First-principles data

We ran r2SCAN on NaSn3 (Pm-3m) and found that its cell volume per atom is 26.1 Å³/atom.
When rhombohedral lithium metaphosphate (LiPO₃) (R3̄c, No. 167) is calculated with LDA, the cell volume per atom is 9.7 Å³/atom. Experimentally, LiPO3 (P21/c) has a volume of 11.91 Å³/atom (diffraction).
We ran PBE on rhombohedral ScGaO₃ (R3c, No. 161) and found that its cell volume per atom is 11.0 Å³/atom.
When Ga3Sb2As (P3m1) is calculated with PBEsol, the cell volume per atom is 26.7 Å³/atom.
When monoclinic hafnium tetrachloride (HfCl₄) (P2/c, No. 13) is calculated with PBE+D3(BJ) (remark: doubtful), the cell volume per atom is 27.3 Å³/atom. Measurements on it find a volume of 27.35 Å³/atom (diffraction).
We ran rVV10 on orthorhombic germanium monotelluride and found that its cell volume per atom is 29.1 Å³/atom. In the lab, GeTe (Fm-3m) shows a volume of 27.27 Å³/atom (diffraction).
When cubic RbKTiCl₆ (F4̄3m, No. 216) (-0.5% uniaxial strain along [001]) is calculated with PBE, the cell volume per atom is 28.7 Å³/atom.
When tetragonal CaFCl (P4/nmm, No. 129) (-1.5% biaxial strain in the (001) plane) is calculated with r²SCAN+D3(BJ), the cell volume per atom is 16.7 Å³/atom. In the lab, unstrained CaFCl (P4/nmm) shows a volume of 17.23 Å³/atom (diffraction).
We ran PBEsol on simple cubic Ge (Pm-3m) and found that its cell volume per atom is 19.0 Å³/atom. Experimentally, Ge (Fd-3m) has a volume of 22.63 Å³/atom (298 K, diffraction).
When monoclinic sodium hydroxide (-1% biaxial strain in the (001) plane) is calculated with r2SCAN, the cell volume per atom is 10.3 Å³/atom. Measurements on unstrained NaOH (P21/m) find a volume of 10.98 Å³/atom (diffraction).
We ran SevenNet-l3i5 (machine-learned potential) on cubic Mn₆IrCoN₂ (Fm3̄m, No. 225) and found that its cell volume per atom is 11.2 Å³/atom.
When orthorhombic SnSi₃C₂Ge₂ (Pmm2, No. 25) is calculated with PBE, the cell volume per atom is 16.9 Å³/atom.
We ran PBEsol on rhombohedral InSc₄N₅ (R3̄m, No. 166) and found that its cell volume per atom is 11.4 Å³/atom.
We ran CHGNet 0.3.0 (machine-learned potential) on Ga2NAs (R3m) and found that its cell volume per atom is 17.4 Å³/atom.
We ran PBE on rhombohedral LuAl₃O₆ (R3, No. 146) (+0.8% uniaxial strain along [1-100]) and found that its cell volume per atom is 9.9 Å³/atom.
We ran PBEsol on tetragonal HfTiN₂ (P4/mmm, No. 123) (+2% biaxial strain in the (001) plane) and found that its cell volume per atom is 10.8 Å³/atom.
When InLiO (P4/mmm) (+0.5% biaxial strain in the (001) plane) is calculated with MACE-MPA-0 (machine-learned potential), the cell volume per atom is 13.7 Å³/atom.
When SnGe5N8 (R-3m) is calculated with rev-vdW-DF2, the cell volume per atom is 11.0 Å³/atom.
We ran PET-OMAD-S+D3(BJ) (machine-learned potential) on orthorhombic bismuth chloride oxide (BiOCl) (Pnma, No. 62) and found that its cell volume per atom is 18.3 Å³/atom. When BiOCl (P4/nmm) is measured, the volume is 18.49 Å³/atom (293 K, diffraction).
When cubic tantalum metal (Ta) (Im3̄m, No. 229) is calculated with PBEsol, the cell volume per atom is 17.6 Å³/atom. Experimentally, Ta (Im-3m) has a volume of 18.06 Å³/atom (diffraction).
When GeSnO4 (P-6m2) is calculated with MACE-MPA-0 (machine-learned potential), the cell volume per atom is 25.5 Å³/atom.
When In5P4Sb (Imm2) is calculated with GFN1-xTB (tight binding), the cell volume per atom is 27.8 Å³/atom.
When B2 RhIn is calculated with PBE, the cell volume per atom is 16.9 Å³/atom. Measurements on RhIn (Pm-3m) find a volume of 16.32 Å³/atom (diffraction).
When hexagonal bismuth tribromide (BiBr₃) (P6₃22, No. 182) (-3% biaxial strain in the (0001) plane) is calculated with r²SCAN+D3(BJ), the cell volume per atom is 32.6 Å³/atom. In the lab, unstrained BiBr3 (C2/m) shows a volume of 36.37 Å³/atom (diffraction).